DFT results

| formula | symmetry | system | functional | remark | result | observed |
|---|---|---|---|---|---|---|
| Ga₂AgPt₂(100) slab | No. 127 | 7.4 Å thin film | DFT-HSE06 | - | electron work function 4.87 eV | - |
| Au3Sb2 | Ibam | P substituting for Sb, 12.5% P | rev-vdW-DF2 | - | DOS within ~0.4 eV of EF 0.409 states/eV per atom | - |
| Nb₂Ti₄CN₅ | No. 12 | Cl replacing N (Cl_N) (site 3 of 3), 1/15 substitution | DFT-HSE06 | - | substitution energy 3.81 eV | - |
| PdIr₉W₂ | No. 123 | neutral Ir-on-W antisite defect (Ir_W), 48-atom simulation cell | HLE17 | - | DOS within ~0.4 eV of EF 0.824 states/eV per atom | - |
| vacancy-ordered double perovskite cesium hexachlorotellurate(111) slab | No. 225 | 18.1 Å thin film | DFT (LDA) | - | calculated electronic band gap 2.62 eV | bulk Cs2TeCl6 (Fm-3m): optical gap = 2.51 eV (powder, optical absorption edge) |
| In5AlAs6 | P-1 | neutral In vacancy (site 3 of 3), 36-atom cell, from the pure elements | PET-OMAD-S (machine-learned potential) | - | E_form 1.36 eV | - |
| Co₂Mo₂W | No. 107 | - | DFT-HSE06 | - | calculated electronic band gap 0.00 eV | - |
| ZrSnO4 | I41/a | - | DFT-HSE06 | - | average volume per atom 11.4 Å^3/atom | - |
| L10 RhV | - | Cd replacing Rh (Cd_Rh), 1/16 substitution | PET-OMat-S (machine-learned potential) | - | substitution energy 1.49 eV | - |
| Al₂GaInN₄ | No. 12 | neutral Ga-on-In antisite defect (Ga_In), 32-atom simulation cell | DFT-r2SCAN | - | avg. 1NN radial relaxation around the defect (+ outward, − inward) -0.085 angstrom; maximum displacement of a host atom from its unrelaxed position 0.091 angstrom | - |
| MoV₃ | No. 225 | Nb replacing Mo (Nb_Mo), 1/8 substitution | PET-OMAD-S (machine-learned potential) | - | substitution energy 0.49 eV | - |
| MoV₂Si | No. 40 | - | DFT-PBEsol | - | lowest zone-center optical phonon frequency (negative if imaginary) 189.8 cm⁻¹ | - |
| SnAuPd₄(110) slab | No. 12 | 10.7 Å thin film | DFT-r2SCAN | - | average nearest-neighbor distance 2.725 angstrom; distance between the top and bottom atomic planes of the slab 9.280 angstrom; closest atom–atom distance 2.651 angstrom | - |
| double perovskite OsYBa₂O₆(110) slab | - | 8.8 Å thin film | DFT-r2SCAN | not the ground state | magnetic moment 0.25 μ_B/atom | - |
| In₂Ag₂Ba | No. 67 | Zr replacing Ba (Zr_Ba), 1/6 substitution | DFT-r2SCAN | - | DOS within ~0.4 eV of EF 0.579 states/eV per atom | - |
| Pd₅MnS | No. 123 | - | DFT-PBEsol | - | DOS within ~0.4 eV of EF 0.443 states/eV per atom; DOS spin polarization near EF 16.65 %; maximum atom-resolved spin moment 4.134 Bohr magnetons | - |
| Al₂C | No. 194 | - | DFT-r2SCAN | - | unit cell dimension a 3.121 angstrom; lattice parameter c 9.332 angstrom; ρ_calc 2.783 g/cm^3; average nearest-neighbor distance 2.072 angstrom; closest atom–atom distance 2.072 angstrom | - |
| InKIBr₂ | No. 1 | - | HISS+SOC | - | energy relative to the composition-weighted average of KInI₃ and KInBr₃ in their R3 forms 5.292 meV atom⁻¹ | - |
| Mg2Pb3S5 | C2/m | - | DFT-r2SCAN | - | unit cell dimension a 6.893 angstrom; lattice constant b 3.980 angstrom; lattice parameter c 16.89 angstrom | - |
| Al₅As₂Sb₃(112̄0) slab | No. 160 | 4.2 Å thin film | DFT-HSE06 | - | IP 5.76 eV | - |
| Sc3Zr | P-6m2 | (11-20) surface, 9.8 Å film | DFT-r2SCAN | - | calculated electronic band gap 0.00 eV | - |
| Sc₂SbO₂ | No. 139 | Bi replacing Sb (Bi_Sb), 1/5 substitution | DFT-HSE06 | - | substitution energy 0.12 eV | - |
| La8AuZn2 | C2/m | (100) surface, 9.0 Å film | DFT-PBEsol | - | DOS within ~0.2 eV of EF 1.142 states/eV per atom | - |
| KAgCdSe2 | P-1 | Bi substituting for Se, 1 in 12 | DFT (LDA) | - | calculated largest spacing between adjacent energy levels near the Fermi level 0.708 eV; calculated HOMO-LUMO gap 0.085 eV | - |
| Ruddlesden-Popper Al₂Gd₂SrO₇ | - | neutral O-site vacancy (V_O) (site 1 of 3), supercell size: 48 atoms, reference: pure elements | DFT-HSE06 | doubtful: it includes the strain energy of another functional's geometry | E_form 7.47 eV | - |
| TeP2O6F2 | P-3 | neutral F vacancy, 33-atom cell, from the pure elements | r2SCAN+D3(BJ) | - | E_form 5.13 eV | - |
| Co₄LaB | No. 191 | - | vdW-DF-cx | - | DOS within ~0.4 eV of EF 1.187 states/eV per atom; DOS spin polarization near EF -51.36 %; maximum atom-resolved spin moment 1.503 Bohr magnetons | - |
| FeSeS(010) slab | No. 14 | 13.8 Å thin film | DFT-PBEsol | doubtful: the gap is so narrow that the bands may be crossed or inverted | calculated direct band gap 0.207 eV | - |
| PtLa₆Se₃S₂ | No. 2 | neutral C at an interstitial site (Cᵢ), supercell size: 36 atoms, reference: pure elements | r2SCAN+SOC | doubtful: it includes the strain energy of another functional's geometry | E_form 1.83 eV | - |
| stannite CZGS | - | Ti replacing Ge (Ti_Ge), 1/4 substitution | BEEF-vdW | - | calculated largest spacing between adjacent energy levels near the Fermi level 0.626 eV; calculated HOMO-LUMO gap 0.626 eV | undoped Cu2ZnGeS4 (stannite, I-42m): band gap = 2.25 eV (300 K, direct) |
| WMo3P6SbAs | Cm | - | r2SCAN+rVV10 | - | calculated electronic band gap 0.00 eV | - |
| ZrTe₂ (zirconium(IV) telluride) | No. 12 | - | DFT-PBEsol | - | average volume per atom 25.7 Å^3/atom | - |